First-principles data

NiLaO₂ (space group P4/mmm), -3% biaxial strain in the (100) plane; hybrid DFT (HSE06); mean density of states in a window of roughly ±0.2 eV centred on EF 0.057 states/eV per atom; near-EF spin polarization 68.32 %; max. atomic spin moment ms 1.005 μB
W₂NbHfC₄ (space group Cmmm), on the lattice of HfNbTi2C4; r2SCAN+SOC; mean density of states in a window of roughly ±0.2 eV centred on EF 0.337 states/eV per atom
Sb₄Se₃ (space group R3̄m); r2SCAN+D3(BJ); mean density of states in a window of roughly ±0.4 eV centred on EF 0.098 states/eV per atom
Al₃Ti₄ (space group P6/mmm), +1.5% shear strain between [1-100] and [0001]; MS0; mean density of states in a window of roughly ±0.2 eV centred on EF 0.516 states/eV per atom; total energy per atom referenced to zero strain 1.055 meV per atom; shear stress 1.339 GPa
Sn₂Ag (space group R3̄m); rMS-RPBEl; theoretical E_gap 0.00 eV
AlTlS₂ (space group I4̄m2); PET-MAD-S 1.6 (machine-learned potential); κl,avg (300 K) 2.675 W/mK; basal-plane (⊥ c) lattice thermal conductivity at T = 300 K 3.764 W/mK; κL,c(300 K) 0.498 W/mK; mean κ_lat of the monoisotopic crystal at T = 300 K 2.694 W/mK
Cs2ThI2Br4 (space group C2/m); DFT (r2SCAN); average I nearest-neighbor distance 3.099 Å; average Br nearest-neighbor distance 2.831 Å
CaSn3Te4 (space group Pm-3m); DFT-PBEsol; B0 47 GPa
α-platinic oxide (space group P6₃mc), +2% biaxial strain in the (0001) plane; HSE06+D3(BJ); theoretical min. direct gap 3.513 eV
In2Ga3BP6 (space group Pmm2); DFT-PBEsol (remark: without LO-TO splitting); top zone-centre optical mode 603 cm^-1
AuAg₂Ti (space group I4/mmm); DFT-PBEsol; single-crystal elastic constant C12 125.5 GPa; single-crystal elastic constant C13 129.4 GPa; single-crystal elastic constant C33 169.5 GPa; single-crystal elastic constant C44 79.93 GPa; max. atomic spin moment ms 0.309 μB; Poisson's ratio νH in the Hill approximation 0.353
PbSi₅C₂ (space group Amm2); rSCAN; formation enthalpy 0.47 eV/atom
Al₂ZnZr (space group P4/mmm); hybrid DFT (HSE06); lowest zone-center optical phonon frequency (negative if imaginary) 141.6 cm^-1
hawleyite (cadmium monosulfide), +0.8% uniaxial strain along [111]; DFT (r2SCAN); total energy per atom referenced to zero strain 0.348 meV per atom; stress along the uniaxial loading direction (positive for tension) 0.548 GPa
Ca2NH (space group P-3m1); B3PW91; volume per atom 16.4 Å3/atom [measured: Ca2NH (Fd-3m): volume 16.28 Å³/atom (293 K, diffraction)]
In₂Si₂S₃O₃ (space group P1); DFT-PBEsol; volume per atom 17.1 Å3/atom